compound  symmetry  case  measured  theory  remark  result
Hg3O8Zn5  #6  -  -  MACE-MPA-0+D3(BJ) (machine-learned potential)  without LO-TO splitting  highest-frequency Γ mode without LO–TO splitting 529 cm⁻¹
NbO8Ti3  #10  -  -  r²SCAN  -  formation energy -3.23 eV per atom
GaSi3  #225  -  -  r²SCAN  doubtful  density of states within about 0.2 eV of the Fermi energy 0.447 states/eV per atom; mean Fermi speed 13.41 10⁵ m/s
Li2PtPdZn4  R-3m  -3% uniaxial strain along [11-20], other dimensions held  -  LDA  -  density of states within about 0.2 eV of the Fermi energy 0.293 states/eV per atom; strain-induced change in total energy 8.284 meV per atom; uniaxial stress σ (positive in tension) -6.624 GPa
Cd5S3Se2  R3m  at 4 GPa  -  vdW-DF2  -  effective mass of electrons 0.07 m0
fcc platinum  -  -  shear modulus = 61 GPa (fcc), C12 = 251 GPa (fcc), C44 = 76.5 GPa (fcc)  PBEsol  -  density of states within about 0.2 eV of the Fermi energy 1.787 states/eV per atom; mean Fermi speed 4.305 10⁵ m/s; polycrystalline shear modulus in the Voigt-Reuss-Hill approximation 67.88 GPa; elastic stiffness coefficient c12 254.8 GPa; elastic stiffness coefficient c44 80.51 GPa
Br6CaCs2Zn  #225  -  -  PBE  -  V/N 34.4 Å3/atom
LiS2Sb  #164  -  -  rSCAN  -  effective mass of electrons 0.31 m0
WMoS3Se  P3m1  -1% biaxial strain in the (0001) plane  -  PBE0@PBE  -  computed smallest valence-to-conduction band gap at the same k-point 2.880 eV
NbSb2Ta  #44  -  -  PET-OMAD-S (machine-learned potential)  -  lowest optical phonon frequency at Γ (imaginary shown as negative) 109.7 cm⁻¹
LiO2Sb  #166  -  -  PBE+D3(BJ)  without LO-TO splitting  highest-frequency Γ mode without LO–TO splitting 417 cm⁻¹
As2NaSn2  #166  -1.2% uniaxial strain along [1-100]  unstrained As2NaSn2 (trigonal layered, SnAs bilayers, R-3m): a = 4.004, c = 27.594 Å (hexagonal setting, powder XRD)  PBEsol  -  lattice parameter c 27.55 Å; ρ_calc 5.395 g cm⁻³; mean nearest-neighbour distance 2.750 Å; shortest Na–neighbor distance in the first coordination shell 3.061 Å; longest center-to-vertex distance in the Na coordination polyhedron 3.076 Å; mean transverse strain ε_trans 0.378 %
InAgO  Cmme  at 15 GPa  -  PBEsol  -  density of states within about 0.4 eV of the Fermi energy 0.156 states/eV per atom
rubidium graphite (RbC8)  #70  -1.5% uniaxial strain along [010]  -  PBE+D3  doubtful  density of states within about 0.4 eV of the Fermi energy 0.182 states/eV per atom
high-temperature clinoenstatite (magnesium metasilicate)  -  -0.5% biaxial strain in the (010) plane  -  rigid-ion Morse (force field)  -  strain-induced change in total energy 0.389 meV per atom; average in-plane stress (tensile positive) -1.113 GPa
F6KNiRb2  #2  -  -  r²SCAN  -  computed gap between occupied and unoccupied bands at the sampled k-points (may overestimate the band gap, reported as 0 below 0.1 eV) 1.09 eV
CuHgSTe  #115  -  -  PBE  -  formation energy -0.09 eV per atom
MoO6W  #85  -  -  PBEsol  -  computed smallest valence-to-conduction band gap at the same k-point 0.778 eV
Al3AsP2  #44  -  -  PET-OMat-S (machine-learned potential)  -  V/N 21.7 Å3/atom
Ga5P2AsSb2  Cm  -  -  SevenNet-0 (machine-learned potential)  -  V/N 24.5 Å3/atom
NbP2Ta  #7  -1% biaxial strain in the (001) plane  -  PBEsol  -  longest center-to-vertex distance in the Ta coordination polyhedron 2.512 Å; lattice strain perpendicular to the (001) planes 0.957 %
Pb5SSe4  #139  -2.25% biaxial strain in the (110) plane, other dimensions held  -  MACE-MPA-0 (machine-learned potential)  -  strain-induced change in total energy 12.01 meV per atom; average in-plane stress (tensile positive) -3.095 GPa
VW3Ge2Si6  Cm  -2% biaxial strain in the (100) plane  -  PBEsol  -  longest center-to-vertex distance in the Ge coordination polyhedron 2.657 Å; lattice strain perpendicular to the (100) planes 0.890 %
gallium monosulfide (GaS)  -  2D slab, +6% uniaxial strain in its plane, at right angles to a shortest lattice vector  -  PET-OMAD-S (machine-learned potential)  -  strain-induced change in total energy 22.09 meV per atom; uniaxial stress (tension positive) 4.114 N/m